Within DFT (LDA), LiIrSe2 (P-3m1) is found to have a direction-averaged hole mass m_h (harmonic mean) of 0.497 mₑ.
Within DFT (r2SCAN), orthorhombic Al4P2AsSb (Amm2) (+1.5% isotropic strain within the (001) plane) (remark: without LO-TO splitting) is found to have a highest optical phonon frequency at Γ of 406 cm^-1.
CrB-type YSi (uniaxial [100] strain of -0.8%) was studied in DFT (LDA), where its mean density of states in a window of roughly ±0.2 eV centred on E_F equals 0.545 states/eV per atom, its mean magnitude of the group velocity on the Fermi surface equals 4.220 10⁵ m/s, its strain energy equals 0.622 meV per atom and its uniaxial normal stress (compression negative) equals -1.181 GPa.
MgHgO2 (Pmmn) was studied in DFT-PBEsol, where its minimum optical phonon frequency ω_min at the Γ point (imaginary modes negative) equals 44.73 cm^-1.
Within DFT (r2SCAN), tetragonal Sn2Ba3S7 (I4/mmm) is found to have a mean density of states in a window of roughly ±0.4 eV centred on E_F of 0.319 states/eV per atom.
tetragonal Al3NiCoRu (P4mm) (-1% isotropic strain within the (110) plane) was studied in rMS-RPBEl, where its mean density of states in a window of roughly ±0.2 eV centred on E_F equals 0.347 states/eV per atom, its strain energy equals 3.372 meV per atom and its mean in-plane stress (negative in compression) equals -4.358 GPa.
In3AlSb2As2 (C2) (at 0.5 GPa) was studied in hybrid DFT (HSE06), where its largest As–ligand distance in the first coordination shell equals 2.658 angstrom and its volumetric strain equals -0.906 %.
Within DFT (r2SCAN), orthorhombic GaInLu3N5 (Imm2) is found to have a highest phonon frequency at q = 0 for the cell used in the calculation of 623.0 cm^-1.
Within DFT (r2SCAN), orthorhombic NiSc2Sb (Amm2) is found to have a volumetric mass density of 5.587 g/cc, a mean NN distance of 2.663 angstrom, a cell parameter a of 3.962 angstrom, a b-axis lattice constant of 3.888 angstrom, a c of 10.43 angstrom and an avg. NN distance at the Sb site (9 neighbors) of 2.868 angstrom.
tetragonal Cd2GeSiP4 (I-4) (in the unit cell of Cd2GeSiAs4) was studied in hybrid DFT (HSE06), where its theoretical energy gap equals 1.35 eV.
tetragonal Cu2ScInO2Te2 (P4mm) was studied in DFT (r2SCAN), where its cell parameter a equals 3.860 angstrom, its c equals 9.555 angstrom, its volumetric mass density equals 6.697 g/cc, its mean NN distance equals 2.369 angstrom, its shortest center-to-vertex distance in the Te coordination polyhedron equals 2.602 angstrom and its largest Te–ligand distance in the first coordination shell equals 2.640 angstrom.
rhombohedral Al3Sc5N8 (R-3m) was studied in DFT-PBEsol, where its theoretical energy gap equals 0.35 eV.
ZnGeO3 ilmenite was studied in DFT (r2SCAN), where its cell volume per atom equals 9.9 A^3/atom.
tetragonal Cs2TeO4 (I4/mmm) (in the unit cell of Rb2TeO4) was studied in hybrid DFT (HSE06), where its theoretical energy gap equals 3.02 eV.
Within r2SCAN+D3(BJ), rhombohedral LaGaO3 (R-3c) is found to have a cell volume per atom of 11.7 A^3/atom. Experiment gives it a volume of 11.91 Å³/atom (diffraction).
tetragonal BeTe (P42/mnm) (at a pressure of 1 GPa) was studied in GFN1-xTB (tight binding), where its cell volume per atom equals 22.3 A^3/atom.